| Compound | Space group | System | Theory | Remark | Result | experiment |
|---|---|---|---|---|---|---|
| InYAl4 | P-3m1 | - | vdW-DF3-opt2 | doubtful: it includes the strain energy of another functional's geometry | enthalpy of formation -0.2 eV atom⁻¹ | - |
| W2Nb | Cmcm | +1.2% biaxial strain in the (100) plane | rMS-RPBEl | - | DOS within ~0.2 eV of EF 0.432 states/eV per atom | - |
| PbGe3Se2Te2 | Cm | - | SG4 | doubtful: the gap is so narrow that the bands may be inverted | directionally averaged hole effective mass (harmonic mean) 0.068 m_0 | - |
| AlMo2TiC2 MAX phase | - | - | vdW-DF3-opt1 | - | enthalpy of formation -0.6 eV atom⁻¹ | - |
| HgInSe | P-6m2 | - | TPSS | doubtful: it includes the strain energy of another functional's geometry | enthalpy of formation -0.2 eV atom⁻¹ | - |
| ScMoN3 | Ama2 | - | PBEsol | - | calculated bandgap energy 0.7 eV | - |
| Rh5W3 | No. 38 | - | HISS+SOC | - | calculated bandgap energy 0.0 eV | - |
| B2 AlIr | No. 221 | +2.25% biaxial strain parallel to (110) | M06-SX | - | mean atomic volume 14 Å³ per atom | - |
| Zn2Pb2S3Te | No. 156 | - | PBEsol+U | - | mean atomic volume 27 Å³ per atom | - |
| tetragonal hafnia | - | uniaxial strain ε = +1% along [110] | r2SCAN | - | lowest ω_opt(Γ) (< 0 if imaginary) 43.65 cm-1; mean clamped-ion dielectric constant 4.732; n∞ (orientational average) 2.175 | unstrained HfO2 (phase not stated): electronic permittivity = 4 (from refractive index squared), refractive index = 2.122 (at 589 nm) |
| GeHfO4 | Cmmm | - | LDA+U | - | directionally averaged hole effective mass (harmonic mean) 1.647 m_0 | - |
| Ti2CGe MAX phase | - | - | PBEsol+DMFT | - | calculated bandgap energy 0.0 eV | band gap = 0 eV (a metal, no gap) |
| HfTiSe2Te2 | Pm | +1.5% biaxial strain in the (100) plane, other dimensions held | HSE06+D3(BJ) | - | calculated bandgap energy 0.0 eV | - |
| cinnabar-type cadmium telluride | - | - | r2SCAN | - | lowest ω_opt(Γ) (< 0 if imaginary) 17.15 cm-1 | - |
| AlGa3Sb3As | No. 8 | - | AM05 | doubtful: the gap is so narrow that the bands may be inverted | effective mass of electrons 0.12 m_0 | - |
| PtHgCl6 | No. 12 | uniaxial strain ε = +3% along [001] | vdW-DF | - | mean atomic volume 27 Å³ per atom | - |
| In2Mg2S2Se3 | No. 164 | - | DD-RSH-CAM | - | calculated min. direct gap 2.051 eV | - |
| CaCo2GeP | I4mm | on the lattice of SrCo2GeP | PBEsol+DMFT | - | largest local d moment surviving at long times in the paramagnet 0.138 μ_B; largest instantaneous d-electron local moment 1.399 μ_B; quasiparticle mass renormalisation 1.236 | - |
| Al5Ag3 | No. 187 | - | LDA | doubtful | DOS within ~0.2 eV of EF 0.333 states/eV per atom | - |
| Ti4PtZn | P4/mmm | - | PBEsol | - | elastic tensor component C33 161.9 GPa; elastic tensor component C44 104.5 GPa; unscreened plasma energy averaged over polarisation directions 3.887 eV; basal-plane Drude plasma energy ħω_p 4.321 eV; ωp ∥ c 2.824 eV; bulk resistivity × MFP, directional mean 11.74 10⁻¹⁶ Ω m² | - |
| Cs4I3F | No. 221 | - | r2SCAN | - | theoretical density 3.557 g cm⁻³; mean nearest-neighbour (NN) spacing 3.788 Å; lattice constant a 7.576 Å; average distance from F to its 6 nearest neighbors 3.788 Å; average distance from I to its 6 nearest neighbors 3.788 Å | - |
| ClF | P21/c | at 4.5 GPa | DD-r2SCANH | - | calculated min. direct gap 5.398 eV | - |
| Bi2Au2K3Cs | No. 6 | - | HSE06 | - | calculated bandgap energy 1.1 eV | - |
| TaW3CN3 | P3m1 | - | PBEsol | - | lattice constant a 3.019 Å; c-axis length 12.27 Å; theoretical density 13.48 g cm⁻³; mean nearest-neighbour (NN) spacing 1.963 Å | - |